orthorhombic TiAgCuFr2S4 in #21, +1% [010] uniaxial strain by r2SCAN → calculated band gap 1.78 eV
tetragonal Zn4CsP3 in #123, +2.4% [001] uniaxial strain by MACE-MPA-0 (machine-learned potential) → volume 22.6 Å³/atom; vs experimental value: unstrained Zn4CsP3 (P4/mmm): volume 21.56 Å³/atom (200 K, diffraction)
trigonal Sn3S5Se in #156 by rVV10 (remark: doubtful: it relaxed to a cell whose proportions differ from the given one's by over 8%) → formation energy -0.21 eV/atom
tetragonal ZnGeN2 in #122 by PET-MAD-S 1.6 (machine-learned potential) → volume 11.3 Å³/atom; vs experimental value: ZnGeN2 (Pna21): volume 11.40 Å³/atom (diffraction)
trigonal Cd6S4SeTe in #156 by Stillinger-Weber (force field) → volume 26.7 Å³/atom
BaSr2SiO5 in Fmmm by LDA (remark: doubtful: it includes the strain energy of another functional's geometry) → formation energy -3.33 eV/atom
orthorhombic ordered In0.2Ga0.2Al0.6As in #44 by PET-OMAD-S (machine-learned potential) → volume 23.9 Å³/atom
Ba2AlGa3O8 in P1 by HSE06 → bulk modulus 79 GPa
monoclinic In2CaGe2 in #12 by r2SCAN → volume 25.1 Å³/atom
tetragonal CdMnV in #107 by PBEsol → formation energy 0.12 eV/atom
monoclinic PtTiS2Se2 in #12 by r2SCAN+rVV10 (remark: doubtful: the gap is so narrow that the bands may be inverted) → mean electron effective mass 0.45 m_e
trigonal PuCs2Cl6 in #164 by PBE0 → calculated band gap 3.81 eV
tetragonal ZrGeSb in #129 by r2SCAN+SOC → volume 21.2 Å³/atom
Cd3Nb2O8 in C2/m by r2SCAN → mean distance from the Cd site to its 6 nearest neighbours 2.307 Å
tetragonal SnZnAg2S4 in #121, +0.5% (001) biaxial strain by CAM-B3LYP (remark: without LO-TO splitting) → highest zone-center phonon frequency 348 cm-1
triclinic PdNi2Pt6Co3 in #2 by PBEsol → formation energy -0.02 eV/atom
orthorhombic GaB4N3P2 in #44 by PET-MAD-S 1.6 (machine-learned potential) → lowest optical phonon at the zone centre (negative if imaginary) 107.9 cm⁻¹
orthorhombic HfZr3CN3 in #38 by rMS-RPBEl (remark: doubtful: it includes the strain energy of another functional's geometry) → formation energy -1.50 eV/atom
La2ScCu in P4mm by PET-OMat-S (machine-learned potential) → formation energy -0.06 eV/atom
tetragonal Al6CoLa in #123 by PET-OMAD-S (machine-learned potential) → bulk modulus 84 GPa
hexagonal In3Co2Nb3 in #189 by PET-OMat-S (machine-learned potential) → formation energy -0.01 eV/atom
LuCoBN in P4/nmm by PBEsol → formation energy -1.20 eV/atom
orthorhombic Ir2MoTi3 in #65, -0.5% (001) biaxial strain by r2SCAN+SOC → volume 14.9 Å³/atom
triclinic GaInZnSe2STe in #1 by PET-OMAD-S+D3(BJ) (machine-learned potential) → bulk modulus 41 GPa
monoclinic Zn3Hg3Se4Te2 in #8 by r2SCAN → volume 28.0 Å³/atom
orthorhombic ordered Ga0.5Al0.5As0.5Sb0.5 in #25, pressure: 3 GPa by GAM → volume 26.2 Å³/atom
trigonal Sn6SiC in #156, +1.5% (0001) biaxial strain by GFN1-xTB (tight binding) → lowest optical phonon at the zone centre (negative if imaginary) -32.88 cm⁻¹
tetragonal AlCu2AgS4 in #121 by PBEsol → lowest optical phonon at the zone centre (negative if imaginary) 63.56 cm⁻¹, resistivity from phonons at 300 K (in the basal plane) 54.66 μΩ cm, resistivity from phonons at 300 K (along c) 66.73 μΩ cm, electron-phonon coupling constant λ 0.521, electrons' mean free path at 300 K 3.674 nm
trigonal ordered Mg0.5Cd0.5S0.5Te0.5 in #156, ε = +1% along [0001], all other strain components zero by HSEsol → lowest optical phonon at the zone centre (negative if imaginary) 41.34 cm⁻¹
Lu6As2PSb3 in C2/m by PBEsol → elastic Debye temperature 265.9 K
rhombohedral RhYH6 in #166 by HSE06 (remark: without LO-TO splitting) → highest zone-center phonon frequency 2084 cm-1
CuPt-ordered In0.5Ga0.5P in #160 by OFR2 → formation energy -0.35 eV/atom